Benchmark for CeRu2Si2 (I4/mmm)

C11. Calculations give 243 GPa with optB88-vdW, 256 GPa with vdW-DF-cx, 268 GPa with DFT (LDA), 243 GPa with BEEF-vdW, 206 GPa with BLYP, 266 GPa with OFR2, 239 GPa with rVV10, 250 GPa with rev-vdW-DF2, 293 GPa with HSEsol and 261 GPa with AM05. Measurements give 214.5 GPa (tetragonal ThCr2Si2-type, 300 K, elastic constants reported in earlier work).

Volume. Calculations give 16.26 Å³/atom with LDA+U, 16.56 Å³/atom with DFT-PBEsol, 17.2 Å³/atom with optB88-vdW, 17.3 Å³/atom with DFT-HSE06, 17.47 Å³/atom with rVV10, 16.91 Å³/atom with rev-vdW-DF2, 17.15 Å³/atom with DFT-r2SCAN, 17.33 Å³/atom with PBE0, 17.16 Å³/atom with DFT-PBE, 16.3 Å³/atom with revPBE+D3, 16.26 Å³/atom with DFT (LDA), 17.16 Å³/atom with SevenNet-0 (machine-learned potential), 16.62 Å³/atom with revTPSS and 16.56 Å³/atom with PBE+D3. Measurements give 17.15 Å³/atom (diffraction).

Lattice constant c. Calculations give 9.708 Å with DFT-PBE, 9.695 Å with HSEsol, 9.756 Å with revPBE, 9.672 Å with r2SCAN+rVV10, 9.716 Å with DFT-r2SCAN, 9.533 Å with DFT (LDA), 9.595 Å with DFT-PBEsol, 9.712 Å with BEEF-vdW, 9.789 Å with PBE0, 9.546 Å with HSE06+D3, 9.647 Å with rev-vdW-DF2, 9.792 Å with DFT-HSE06, 9.942 Å with BLYP and 9.774 Å with RPBE. Measurements give 9.794 Å (diffraction) and 9.797 Å (body-centred tetragonal ThCr2Si2 type, diffraction).